Relaxed structures from a DFT study of diamond (Fd-3m) with Ga on 0.781% of the C sites (1.4×10²¹ cm⁻³); periodic array of neutral dopants, at the undoped r2SCAN lattice

They can include metastable forms, forms that only their symmetry keeps from distorting, and reference structures, such as a clean host or a free molecule. Many lattices were held, and may come from another functional.

A doped cell (127 C and 1 Ga atoms), relaxed in r2SCAN on the undoped crystal's lattice:
128
Lattice="0 7.1195 7.1195 7.1195 0 7.1195 7.1195 7.1195 0" pbc="T T T"
C 2.224 2.226 0.444
C 4.003 4.006 0.444
C 0.426 0.475 0.475
C 5.754 5.803 0.475
C 2.224 0.444 2.226
C 0.444 2.225 2.225
C 4.005 2.225 2.225
C 2.224 4.006 2.224
C 5.785 4.006 2.226
C 4.005 5.786 2.225
C 7.564 5.785 2.229
C 5.782 7.567 2.232
C 3.114 3.116 3.116
C 4.895 4.895 3.115
C 6.674 6.675 3.118
C 8.454 8.454 3.115
C 4.003 0.444 4.006
C 2.224 2.224 4.006
C 5.785 2.226 4.006
C 0.426 3.974 3.974
C 4.006 4.006 4.006
C 7.564 4.006 4.006
C 2.255 5.803 3.974
C 5.786 5.785 4.006
C 9.343 5.785 4.006
C 4.012 7.567 4.003
C 7.564 7.563 4.006
C 5.782 9.337 4.003
C 4.895 3.115 4.895
C 3.122 4.897 4.897
C 6.675 4.895 4.895
C 4.898 6.675 4.894
C 8.454 6.674 4.895
C 6.674 8.451 4.894
C 10.234 8.454 4.895
C 8.452 10.227 4.897
C 5.754 0.475 5.803
C 4.005 2.225 5.786
C 7.564 2.229 5.785
C 2.255 3.974 5.803
C 5.786 4.006 5.785
C 9.343 4.006 5.785
Ga 0.445 5.785 5.785
C 4.009 5.785 5.785
C 7.564 5.785 5.785
C 11.12 5.785 5.785
C 2.255 7.595 5.766
C 5.786 7.563 5.785
C 9.343 7.563 5.785
C 4.005 9.344 5.783
C 7.564 9.34 5.785
C 5.754 11.094 5.766
C 6.674 3.118 6.675
C 4.898 4.894 6.675
C 8.454 4.895 6.674
C 3.122 6.672 6.672
C 6.675 6.674 6.674
C 10.231 6.675 6.675
C 4.895 8.454 6.674
C 8.455 8.451 6.675
C 11.992 8.476 6.673
C 6.677 10.227 6.672
C 10.256 10.213 6.673
C 8.594 11.874 6.814
C 5.782 2.232 7.567
C 4.012 4.003 7.567
C 7.564 4.006 7.563
C 2.255 5.766 7.595
C 5.786 5.785 7.563
C 9.343 5.785 7.563
C 4.006 7.564 7.564
C 7.564 7.563 7.563
C 11.117 7.567 7.567
C 5.785 9.343 7.564
C 9.346 9.337 7.567
C 7.583 11.094 7.595
C 8.454 3.115 8.454
C 6.674 4.894 8.451
C 10.234 4.895 8.454
C 4.895 6.674 8.454
C 8.455 6.675 8.451
C 11.992 6.673 8.476
C 3.114 8.453 8.453
C 6.675 8.454 8.454
C 10.233 8.453 8.453
C 13.796 8.476 8.476
C 4.896 10.235 8.453
C 8.453 10.213 8.476
C 12.015 10.235 8.453
C 6.677 12.016 8.461
C 10.256 12.016 8.476
C 8.452 13.792 8.461
C 5.782 4.003 9.337
C 4.005 5.783 9.344
C 7.564 5.785 9.34
C 5.785 7.564 9.343
C 9.346 7.567 9.337
C 7.566 9.344 9.344
C 11.124 9.344 9.344
C 9.346 11.122 9.351
C 8.452 4.897 10.227
C 6.677 6.672 10.227
C 10.256 6.673 10.213
C 4.896 8.453 10.235
C 8.453 8.476 10.213
C 12.015 8.453 10.235
C 6.675 10.235 10.235
C 10.233 10.235 10.235
C 13.796 10.213 10.213
C 8.455 12.014 10.237
C 11.992 12.016 10.213
C 10.234 13.794 10.235
C 5.754 5.766 11.094
C 7.583 7.595 11.094
C 9.346 9.351 11.122
C 11.117 11.122 11.122
C 8.594 6.814 11.874
C 13.654 11.874 11.874
C 6.677 8.461 12.016
C 10.256 8.476 12.016
C 8.455 10.237 12.014
C 11.992 10.213 12.016
C 10.231 12.014 12.014
C 12.007 13.792 12.016
C 8.452 8.461 13.792
C 10.234 10.235 13.794
C 12.007 12.016 13.792
C 13.654 13.934 13.934

A doped cell (127 C and 1 Ga atoms, net moment 0.8 μB), relaxed in r2SCAN on the undoped crystal's lattice:
128
Lattice="0 7.1195 7.1195 7.1195 0 7.1195 7.1195 7.1195 0" pbc="T T T"
C 2.224 2.226 0.444
C 4.003 4.006 0.444
C 0.427 0.476 0.476
C 5.754 5.803 0.476
C 2.224 0.444 2.226
C 0.443 2.225 2.225
C 4.005 2.225 2.225
C 2.224 4.006 2.224
C 5.785 4.006 2.226
C 4.005 5.786 2.225
C 7.564 5.785 2.229
C 5.782 7.567 2.232
C 3.114 3.116 3.116
C 4.895 4.895 3.115
C 6.674 6.675 3.118
C 8.454 8.454 3.115
C 4.003 0.444 4.006
C 2.224 2.224 4.006
C 5.785 2.226 4.006
C 0.427 3.974 3.974
C 4.006 4.006 4.006
C 7.564 4.006 4.006
C 2.255 5.803 3.974
C 5.786 5.784 4.006
C 9.343 5.785 4.006
C 4.012 7.567 4.003
C 7.565 7.563 4.006
C 5.782 9.337 4.003
C 4.895 3.115 4.895
C 3.122 4.897 4.897
C 6.675 4.895 4.895
C 4.898 6.675 4.894
C 8.454 6.674 4.895
C 6.674 8.451 4.894
C 10.234 8.454 4.895
C 8.452 10.227 4.897
C 5.754 0.476 5.803
C 4.005 2.225 5.786
C 7.564 2.229 5.785
C 2.255 3.974 5.803
C 5.786 4.006 5.784
C 9.343 4.006 5.785
Ga 0.445 5.785 5.785
C 4.009 5.785 5.785
C 7.564 5.785 5.785
C 11.12 5.785 5.785
C 2.255 7.595 5.766
C 5.786 7.563 5.785
C 9.343 7.563 5.784
C 4.005 9.344 5.783
C 7.564 9.34 5.785
C 5.754 11.094 5.766
C 6.674 3.118 6.675
C 4.898 4.894 6.675
C 8.454 4.895 6.674
C 3.122 6.672 6.672
C 6.675 6.674 6.674
C 10.231 6.675 6.675
C 4.895 8.454 6.674
C 8.455 8.451 6.675
C 11.992 8.476 6.673
C 6.677 10.227 6.672
C 10.256 10.213 6.673
C 8.594 11.874 6.814
C 5.782 2.232 7.567
C 4.012 4.003 7.567
C 7.565 4.006 7.563
C 2.255 5.766 7.595
C 5.786 5.785 7.563
C 9.343 5.784 7.563
C 4.006 7.564 7.564
C 7.564 7.563 7.563
C 11.117 7.567 7.567
C 5.785 9.343 7.564
C 9.346 9.337 7.567
C 7.583 11.094 7.595
C 8.454 3.115 8.454
C 6.674 4.894 8.451
C 10.234 4.895 8.454
C 4.895 6.674 8.454
C 8.455 6.675 8.451
C 11.992 6.673 8.476
C 3.114 8.453 8.453
C 6.675 8.454 8.454
C 10.233 8.453 8.453
C 13.796 8.476 8.476
C 4.896 10.235 8.453
C 8.453 10.213 8.476
C 12.015 10.235 8.453
C 6.677 12.016 8.461
C 10.256 12.016 8.476
C 8.452 13.792 8.461
C 5.782 4.003 9.337
C 4.005 5.783 9.344
C 7.564 5.785 9.34
C 5.785 7.564 9.343
C 9.346 7.567 9.337
C 7.566 9.344 9.344
C 11.124 9.344 9.344
C 9.346 11.122 9.351
C 8.452 4.897 10.227
C 6.677 6.672 10.227
C 10.256 6.673 10.213
C 4.896 8.453 10.235
C 8.453 8.476 10.213
C 12.015 8.453 10.235
C 6.675 10.235 10.235
C 10.233 10.235 10.235
C 13.796 10.213 10.213
C 8.455 12.014 10.238
C 11.992 12.016 10.213
C 10.234 13.794 10.235
C 5.754 5.766 11.094
C 7.583 7.595 11.094
C 9.346 9.351 11.122
C 11.117 11.122 11.122
C 8.594 6.814 11.874
C 13.654 11.874 11.874
C 6.677 8.461 12.016
C 10.256 8.476 12.016
C 8.455 10.238 12.014
C 11.992 10.213 12.016
C 10.231 12.014 12.014
C 12.007 13.792 12.016
C 8.452 8.461 13.792
C 10.234 10.235 13.794
C 12.007 12.016 13.792
C 13.654 13.934 13.934
